Computed values

When HfTi₃S₈ in R3̄m is calculated with WC (remark: doubtful: it includes the strain energy of another functional's geometry), the formation enthalpy is -1.4 eV atom⁻¹.
We ran B3LYP on antimony-site magnesium in Rb₂SbF₅ in Cmcm (1 out of 4) and found that its computed largest spacing between adjacent energy levels near the Fermi level is 3.504 eV, its computed energy of the lowest unoccupied state relative to the highest occupied state is 2.131 eV, its net spin magnetization integrated over the cell is 1 μB and its maximum local spin moment is 0.203 μB.
When Nb2NiPt in C2/m is calculated with DFT-LDA, the density of electronic states g(E) within roughly 0.4 eV on either side of the Fermi level is 0.944 states/eV per atom.
When a (112̄0)-oriented surface of HfTiAsP in P3̄m1 (3.6 Å slab) is calculated with DFT (PBEsol), the density of electronic states g(E) within roughly 0.2 eV on either side of the Fermi level is 0.578 states/eV per atom.
When a (101̄0)-oriented film of RuZn₂Si (film thickness ~10 Å, plane indexed on the ordered lattice, Rh replacing the outermost Ru atoms) is calculated with DFT-LDA, the work function Φ is 4.2 eV.
We ran DFT-LDA on a (101)-oriented surface of VWPd₄ in P4/mmm (10.6 Å slab) (remark: doubtful: it includes the strain energy of another functional's geometry) and found that its surface energy γ is 2.8 J/m2.
We ran SevenNet-l3i5 (machine-learned potential) on Cu₃Sn in Pm3̄m and found that its average volume per atom is 14 Å³ per atom. Experiment gives Cu3Sn (Cmcm) a volume of 14.28 Å³/atom (293 K, diffraction).
We ran BEEF-vdW on TiVO4 in P212121 and found that its net magnetic moment μ is 0.2 μB per atom.
When a 2D form of Hf₂TaSe₄Te₂ in C2/m (2 layers thick) is calculated with DFT-LDA, the work function Φ is 5.0 eV.
When Cu2MoWO7 in P-1 is calculated with r2SCAN meta-GGA, the formation enthalpy is -1.7 eV atom⁻¹.
When indium-site ruthenium in damiaoite (PtIn₂) (1 out of 16) is calculated with TM (remark: doubtful: it includes the strain energy of another functional's geometry), the substitution energy E_sub is 2.1 eV.
When a (101̄0)-oriented surface of Sr₆SiSn₂ in P6̄2m (14.9 Å slab) is calculated with HSE06 hybrid DFT (remark: doubtful: it includes the strain energy of another functional's geometry), the surface energy γ is 0.6 J/m2.
When the (100) surface of RbICl in P-1 (13.7 Å film) is calculated with DFT-LDA, the computed minimum direct energy gap is 1.729 eV.
When silicon-site zinc (next to 1 Ge, 4 Mo, 4 Si and 1 W) in W₂MoGe₃Si₃ in Fmm2 (1 out of 12) is calculated with r2SCAN meta-GGA, the density of electronic states g(E) within roughly 0.4 eV on either side of the Fermi level is 0.228 states/eV per atom.
We ran r2SCAN meta-GGA on barium-site lanthanum (14-fold site) in Ba₃Ga₂Al₃ in P6₃/mmc (1 out of 12) and found that its substitution energy E_sub is -0.6 eV.
When Nb substituting for Si in β-Si3N4 in P63/m (16.7% Nb) is calculated with HSE06 hybrid DFT, the computed largest spacing between adjacent energy levels near the Fermi level is 1.445 eV and the computed energy of the lowest unoccupied state relative to the highest occupied state is 0.000 eV. In experiments on undoped Si3N4 (amorphous), the band gap is 5.0 eV (298 K).